Calculated properties

r²SCAN+rVV10 gives Cd31CmPTe23S8 in Cm a volume per atom of 32 Å^3/atom.
DFT-r2SCAN predicts that ReB2-type RuB2 has a volume per atom of 9 Å^3/atom. In experiments on RuB2 (Pmmn), the volume is 8.97 Å³/atom (diffraction).
DFT-r2SCAN gives ZnSc3Ga3O10 in P2/m a volume per atom of 11 Å^3/atom.
DFT-r2SCAN predicts that Cs2NaFe2Co10As36 in P-3 has a volume per atom of 17 Å^3/atom.
r²SCAN+rVV10 predicts that Cu3Sn2Si3P6 in I-43m has a volume per atom of 18 Å^3/atom.
r²SCAN+rVV10 predicts that CaYGaGeO6 in I41/a has a volume per atom of 12 Å^3/atom.
r²SCAN+U gives Ti2O3 in Cc a volume per atom of 11 Å^3/atom. In the lab, Ti2O3 (R-3c) shows a volume of 10.53 Å³/atom (diffraction).
optB86b-vdW predicts that cinnabar HgTe has a volume per atom of 31 Å^3/atom. In experiments on HgTe (F-43m), the volume is 33.50 Å³/atom (diffraction).
DFT-r2SCAN predicts that BiZn2Ta3O12 in P-421m has a volume per atom of 12 Å^3/atom.
r²SCAN+rVV10 predicts that BeHf4Zr2Cl12 in P-1 has a volume per atom of 24 Å^3/atom.
DFT-r2SCAN predicts that Cu3WAsSe3 in I-43m (no spin) has a volume per atom of 22 Å^3/atom.
DFT-r2SCAN gives TaNbSi in P4/mbm a volume per atom of 16 Å^3/atom.